When hexagonal close-packed rhenium is calculated with vdW-DF3-opt2, the average volume per atom is 15 Å3/atom. Experiment gives Re (P63/mmc) a volume of 14.71 Å³/atom (diffraction). When the barium thorium selenide Ba3ThSe7 [No. 44] is calculated with PBEsol, the average volume per atom is 31 Å3/atom.